Computed values

| Crystal | Symmetry | System | measured | Theory | Remark | Result |
|---|---|---|---|---|---|---|
| KNbO(P$_2$O$_7$) | P2$_1$/c, monoclinic | - | - | G0W0 from r2SCAN (with r2SCAN's spin-orbit coupling added) | - | calculated G0W0+SOC direct band gap 6.63 eV; calculated G0W0+SOC direct–fundamental gap difference 0.04 eV |
| parkerite-type Rh$_3$Bi$_2$S$_2$ | - | - | - | r2SCAN+rVV10 | - | mean atomic volume 19.7 A^3/atom |
| URuSi | Pnma, orthorhombic | (201) face | - | r²SCAN | - | vacuum work function 3.43 eV |
| La$_5$Sb$_3$ | P6$_3$/mcm, hexagonal | - | formation enthalpy -853.7 kJ/mol (300 K, direct-reaction isoperibol calorimetry) | r²SCAN | - | E$_{form}$ -1.18 eV per atom |
| Cr$_{23}$C$_6$ | Fm$\bar{3}$m, cubic | - | - | r²SCAN | - | bulk elastic modulus 74 GPa |
| Sc$_2$MoO$_6$ | P4$_2$/mnm, tetragonal | - | - | r2SCAN+rVV10 | - | calculated band gap E$_g$ 2.15 eV |
| LiAlTe2 | I-42d | - | - | HSE06 with spin-orbit coupling | - | offset of the lowest direct bandgap above the fundamental bandgap (HSE06 hybrid functional with spin–orbit interaction) 0.00 eV; HSE06 band gap reduction due to spin-orbit coupling 0.24 eV |
| Mg$_2$ZnBN$_3$ | P6$_3$/mmc, hexagonal | - | - | r²SCAN | - | mean atomic volume 12.1 A^3/atom |
| GdMoB$_4$ | Pbam, orthorhombic | - | - | r²SCAN | the magnetic order is undecided | magnetic moment per atom 0.00 μ_B/atom |
| V$_3$MoO$_6$ | R3, rhombohedral | (01$\bar{1}$2) face | - | r²SCAN | - | surface formation energy 1.40 J/m^2 |
| Rb$_2$Bi$_2$O$_5$ | P4/mmm, tetragonal | - | - | r2SCAN+rVV10 | - | plasma frequency along the b axis 5.12 eV; unscreened plasma frequency along c 0.71 eV; max. eigenvalue of the ω$_p$ tensor 5.12 eV |
| NaCu2PSe4 | I-42m | (112) surface | - | r²SCAN | - | surface formation energy 0.30 J/m^2 |
| PdGe$_2$ | Pnnm, orthorhombic | - | - | r²SCAN | - | shear modulus G 48 GPa; modulus of elasticity 126 GPa |
| MgAg$_3$Sn | Cmcm, orthorhombic | - | - | r2SCAN+rVV10 | - | bulk elastic modulus 84 GPa |
| Ca$_4$ZrN$_4$ | P$\bar{1}$, triclinic | - | - | r²SCAN | - | mean atomic volume 17.0 A^3/atom |
| La$_2$NiSi | Pmc2$_1$, orthorhombic | - | - | r2SCAN+rVV10 | - | shear modulus G 18 GPa; modulus of elasticity 50 GPa |